DFT results

| Compound | Space group | Case | measured | Functional | Remark | Result |
|---|---|---|---|---|---|---|
| MnCu4ZnAl2 | P4/mmm | - | - | PBEsol+DMFT | - | maximum long-time d-shell magnetic moment in the paramagnetic phase 3.096 μ_B; maximum instantaneous local moment of a d shell 3.324 μ_B |
| MnFe2Al3 | P4/mmm | (101) surface, 5.4 Å film | - | r²SCAN | - | surface energy per unit area 1.9 J/m² |
| MnP-type RhSb(001) slab | - | 6.3 Å film | - | GGA-PBEsol | - | average DOS within approximately ±0.2 eV of the Fermi level 0.433 states/eV per atom |
| Hg3Zn3S4Te2 | Cm | - | - | vdW-DF-C09 | doubtful: it includes the strain energy of another functional's geometry | formation enthalpy -0.4 eV atom⁻¹ |
| AgNCO | Cmcm, #63 | - | optical gap 4.0 eV (optical) | vdW-DF2 | doubtful: it relaxed to a cell whose proportions differ from the given one's by over 8% | calculated largest gap near EF 2.083 eV; calculated HOMO-LUMO gap 2.083 eV |
| LaAu6 | C2/c | neutral Au vacancy (site 1 of 3), 28-atom cell, Au-rich | - | r2SCAN+SOC | doubtful: it includes the strain energy of another functional's geometry | defect formation enthalpy ΔHf 0.8 eV |
| Ca2PtO4 | Pbam, #55 | - | - | GGA-PBEsol | - | compression modulus 128 GPa |
| WMoAs2Br2 | P3m1, #156 | Mo(W)^{×}, 24-atom cell | - | GW (G₀W₀@PBEsol) | - | calculated largest gap near EF 0.818 eV; calculated HOMO-LUMO gap 0.818 eV |
| Sr2PdIn2 | - | (001) thin film, about 11 Å thick (on the ordered crystal's own axes), with Ga for the outermost In | - | r²SCAN | - | work function φ 2.8 eV |
| Pd4CuSn(010) slab | C2/m, #12 | 8.6 Å film | - | PET-MAD-S 1.6 (machine-learned potential) | - | surface energy per unit area 1.6 J/m² |
| Nb12Ta3Mo | Amm2, #38 | - | - | PET-OMAD-S (machine-learned potential) | - | transverse wave speed cT in a polycrystalline solid 1.601 km/s; θD^el 208.7 K |
| TiNb3Al8 | Cm | - | - | MACE-MPA-0 (machine-learned potential) | - | atomic volume 16 Å³/atom |